{"formula": "BrCl", "sg": "Cmcm", "case": "neutral Cl-on-Br antisite, 32-atom cell, Br-rich", "xc": "r2SCAN+D3(BJ)", "formation energy [eV]": 0.83}
{"formula": "FeO", "sg": "Fm-3m", "xc": "mBEEF", "density of states within about 0.4 eV of the Fermi level [states/eV per atom]": 0.709, "spin polarisation near the Fermi level [%]": -99.88, "largest spin moment on one atom [μB]": 3.689, "measured": "ordered moment 4.03 μB (for Fe, for the composition Fe₀.₉₉O, at 8 K, by neutron diffraction, on a powder)"}
{"formula": "AlGa5P4Sb2", "sg": "Pmm2", "xc": "HSE06", "calculated widest gap near the Fermi level [eV]": 1.022, "calculated gap between filled and empty levels [eV]": 1.022}
{"formula": "Y3Zn", "sg": "P4/mmm", "case": "Cd incorporated on the Zn sublattice (CdZn), site fraction 1/8", "xc": "r2SCAN", "substitution energy [eV]": 0.12}
{"formula": "Ge5Si", "sg": "P21", "case": "Al incorporated on the Ge sublattice (AlGe) (site 2 of 5), site fraction 1/20", "xc": "HSE06", "calculated widest gap near the Fermi level [eV]": 0.392, "calculated gap between filled and empty levels [eV]": 0.000}
{"formula": "Hf4S3Se4Te", "sg": "P3m1", "case": "Zr substituting for Hf (site 2 of 4), 25% Zr", "xc": "r2SCAN", "density of states within about 0.4 eV of the Fermi level [states/eV per atom]": 0.186}
{"formula": "AlGa3P3Sb", "sg": "R3m", "case": "(11-20) face, 7.9 Å thick film", "xc": "mBEEF", "ionization energy [eV]": 5.46}
{"formula": "Ir2Si", "sg": "Pnma", "case": "(001) face, 3.8 Å thick film", "xc": "HSE06", "ionization energy [eV]": 4.91}